Simulation summary

Task: estimate the r2SCAN result for LuZnSn2 (P4/nmm).
Answer: lowest optical phonon at the zone centre (negative if imaginary) 43.95 cm⁻¹

Task: estimate the DD-r2SCANH result for K2CaH3F (Immm) (+0.5% biaxial strain in the (001) plane).
Answer: theoretical smallest direct gap 6.502 eV

Q: What does MS-B86bl give for Mg2BC2 (I4/mmm)?
A: The density of states within about 0.2 eV of the Fermi level is 0.189 states/eV per atom.

Task: estimate the PBEsol result for YbPdLi4 (F-43m) (remark: without LO-TO splitting).
Answer: top optical phonon 570 cm-1

Q: What does HSE12 give for B19 TiPd (+2.4% biaxial strain in the (100) plane, other dimensions held) (remark: without LO-TO splitting)?
A: The top optical phonon is 214 cm-1.

Q: What does r2SCAN give for LiBiTe2 (R-3m)?
A: The lattice constant a is 4.395 Å, the lattice constant c is 21.37 Å, the density is 6.563 g/cm³ and the mean distance to the nearest neighbour is 3.078 Å.

Task: estimate the r2SCAN+rVV10+SOC result for CaRh2TlSi (I4mm) (at 5 GPa).
Answer: density of states within about 0.2 eV of the Fermi level 0.384 states/eV per atom

Task: estimate the HSE06 result for Hf3W3Ge2Si (P-62m).
Answer: theoretical band gap 0.00 eV

Task: estimate the PET-OMat-S (machine-learned potential) result for BaEu4Mg (P4/mmm).
Answer: lowest optical phonon at the zone centre (negative if imaginary) 33.58 cm⁻¹

As measured, MgZnO2 (alloy, P63mc) has a band gap of 4.5 eV (film).
Q: What does HSE06 give for MgZnO2 (P4/nmm) (at 1.5 GPa)?
A: The theoretical smallest direct gap is 4.719 eV.

Q: What does SCAN give for Ca2Cu (I4/mmm)?
A: The volume is 28.4 Å³/atom.

Task: estimate the PBEsol result for Sr2CaO3 (P-3m1).
Answer: elastic Debye temperature 489.3 K

Task: estimate the MACE-MPA-0 (machine-learned potential) result for Sc3Cu2 (I4/mmm) (at 4 GPa).
Answer: volume 17.9 Å³/atom

Task: estimate the r2SCAN+SOC result for Zn2Pd3PtSi4 (C2).
Answer: density of states within about 0.4 eV of the Fermi level 0.282 states/eV per atom and energy of mixing from ZnPt2Si2 and ZnPd2Si2 in the C2/m structure -4.345 meV/atom

Task: estimate the PBEsol result for WSi2C3 (P6_3mc).
Answer: density of states within about 0.4 eV of the Fermi level 0.287 states/eV per atom

Task: estimate the PBEsol result for CsAlSi (P-6m2) (remark: doubtful: two programs disagree under PBEsol).
Answer: mean lattice thermal conductivity at 300 K 7.707 W/(m K), lattice thermal conductivity across the c axis at 300 K 10.36 W/(m K), lattice thermal conductivity along the c axis at 300 K 2.403 W/(m K) and mean lattice thermal conductivity at 300 K with a single isotope of each element 7.757 W/(m K)

Q: What does HSE06+D3(BJ) give for ScSb2Se2S2Br (C2/m) (-1% uniaxial strain along [010])?
A: The volume is 23.4 Å³/atom.

Task: estimate the MACE-MPA-0 (machine-learned potential) result for LiAgGa2S4 (I-4) (remark: without LO-TO splitting).
Answer: top optical phonon 341 cm-1

Task: estimate the PBEsol result for Ta2TiSi2C5 (P3m1) (-4.5% biaxial strain in the (11-20) plane) (remark: without LO-TO splitting).
Answer: top optical phonon 812 cm-1

Q: What does PET-OMat-S (machine-learned potential) give for MoSi2-type Au2Al (+0.8% uniaxial strain along [110])?
A: The volume is 16.8 Å³/atom.

Q: What does r2SCAN give for MgYScAl (F-43m)?
A: The density of states within about 0.2 eV of the Fermi level is 0.590 states/eV per atom, the mean Fermi velocity is 3.593 10⁵ m/s, the Drude plasma energy (mean over directions) is 3.123 eV and the resistivity times mean free path, ρλ (mean over directions) is 19.68 10⁻¹⁶ Ω m².

Q: What does HSE06 give for Zn2GaAl3O8 (R-3m) (+2.4% biaxial strain in the (0001) plane, other dimensions held)?
A: The theoretical band gap is 5.07 eV.

Q: What does PET-MAD-S 1.6 (machine-learned potential) give for SrLaS2F (P4/nmm)?
A: The volume is 24.3 Å³/atom.

Task: estimate the PET-OMAD-S (machine-learned potential) result for CsKRb2Li4Te4 (I4mm).
Answer: volume 31.5 Å³/atom